Q: What does Stillinger-Weber (force field) give for Cd5S2Se2Te (space group I-4m2)?
A: The mean atomic volume is 27.6 Å^3/atom.

Task: estimate the GGA-PBEsol result for Ga$_6$InAlN$_8$ (space group #111).
Answer: mean atomic volume 11.7 Å^3/atom

Task: estimate the GGA-PBEsol result for Ba$_2$ZrTiO$_6$ (space group #123).
Answer: a-axis lattice constant 4.100 angstrom, c 8.130 angstrom, mass per unit volume 6.195 g/cm³, mean nearest-neighbor separation 2.172 angstrom, minimum first-shell distance around Ba 2.827 angstrom and distance from Ba to its farthest first-shell neighbor 2.947 angstrom

Task: estimate the vdW-DF-cx result for MgPbO$_2$ (space group #99) (remark: doubtful: it relaxed to a cell whose proportions differ from the given one's by over 8%).
Answer: wavenumber of the lowest-lying optical phonon at the Brillouin zone centre (negative if imaginary) 186.2 cm-1

Q: What does HSE06+D3(BJ) give for Ga$_2$AlAs$_3$ (space group #156)?
A: The calculated band gap is 1.39 eV.

Q: What does GGA-PBE give for NaBr (space group #194) (initialized in the P-62m phase)?
A: The Debye temperature (elastic) is 185.5 K.
Measurements on NaBr (NaCl structure, Fm-3m) find a Debye temperature of 224 K (298 K, from elastic constants).

Task: estimate the SevenNet-l3i5 (machine-learned potential) result for HfTa$_3$O$_8$ (space group #71).
Answer: wavenumber of the lowest-lying optical phonon at the Brillouin zone centre (negative if imaginary) 60.61 cm-1

Task: estimate the LDA result for GeSi2N4 (space group P21/m) (-1% biaxial strain in the (001) plane).
Answer: calculated minimum direct energy gap 4.012 eV

Task: estimate the GGA-PBEsol result for Cu$_5$NiSn$_2$ (space group #25) (uniaxial ε_[001] = +2.4%, ε$_⊥$ = 0).
Answer: calculated band gap 0.00 eV

Q: What does GGA-PBEsol give for rhombohedral GeTe (-1.6% biaxial strain parallel to (11-20))?
A: The wavenumber of the lowest-lying optical phonon at the Brillouin zone centre (negative if imaginary) is 62.01 cm-1.

Task: estimate the GFN1-xTB (tight binding) result for SiC (space group #156) (remark: doubtful: it relaxed to a cell whose proportions differ from the given one's by over 8%).
Answer: mean atomic volume 11.9 Å^3/atom
Measurements on SiC (R3m) find a volume of 10.33 Å³/atom (diffraction).

Task: estimate the LDA result for ZrTi$_2$Cr$_2$N$_5$ (space group #160).
Answer: N(E) within ~0.2 eV of E$_F$ 1.095 states/eV per atom and largest single-site spin moment (m$_{max}$) 0.001 μ_B

Q: What does rev-vdW-DF2 give for 2H-WS2 (space group P63/mmc)?
A: The wavenumber of the lowest-lying optical phonon at the Brillouin zone centre (negative if imaginary) is 26.42 cm-1.

Task: estimate the LDA result for Na2Mg5Sn3 (space group I4/mmm) (remark: doubtful).
Answer: N(E) within ~0.2 eV of E$_F$ 0.292 states/eV per atom

Q: What does CHGNet 0.3.0 (machine-learned potential) give for HgTe (space group #216) (same cell size and shape as CdTe)?
A: The bulk elastic modulus is 28 GPa.
As measured, unstrained HgTe (zincblende, F-43m) has a bulk modulus of 42.3 GPa.

Task: estimate the rev-vdW-DF2 result for Ag$_4$Ga$_4$SSe$_7$ (space group #6).
Answer: ΔE$_f$ -0.31 eV/atom

Q: What does GGA-PBEsol give for ordered AlP$_{0.5}$As$_{0.5}$ (space group #156) (remark: without LO-TO splitting)?
A: The highest Γ-point phonon frequency is 413 cm-1.

Task: estimate the RPBE result for NbRh$_3$ (space group #221) (under an applied pressure of 7.5 GPa).
Answer: N(E) within ~0.2 eV of E$_F$ 0.592 states/eV per atom and Fermi velocity averaged over the Fermi surface 5.101 10⁵ m/s

Task: estimate the GGA-PBEsol result for CoAg (space group #166) (ferromagnetic).
Answer: N(E) within ~0.4 eV of E$_F$ 1.124 states/eV per atom, spin polarization around the Fermi energy -73.72 % and largest single-site spin moment (m$_{max}$) 1.747 μ_B

Q: What does GGA-PBEsol give for ordered Hg$_{0.5}$Zn$_{0.5}$Te (space group #160) (+1.5% shear, axes [1-100] and [0001])?
A: The calculated band gap is 0.00 eV.

Q: What does MACE-MPA-0+D3(BJ) (machine-learned potential) give for CsLuSn2O6 (space group Amm2) (at 1.5 GPa)?
A: The mean atomic volume is 13.8 Å^3/atom.

Task: estimate the PBE+D3 result for ordered Cs$_{0.5}$Rb$_{0.5}$F (space group #123).
Answer: wavenumber of the lowest-lying optical phonon at the Brillouin zone centre (negative if imaginary) 45.81 cm-1

Q: What does GGA-PBEsol give for Mn$_5$O$_8$ (space group #12)?
A: The largest single-site spin moment (m$_{max}$) is 3.916 μ_B.
Measurements on it find an ordered moment of 3.8 μB (for Mn, 9 K, neutron powder diffraction).

Q: What does r2SCAN+D3(BJ) give for Mo$_2$Re$_2$SSe$_7$ (space group #156) (under an applied pressure of 2 GPa)?
A: The ΔV/V is -3.987 %.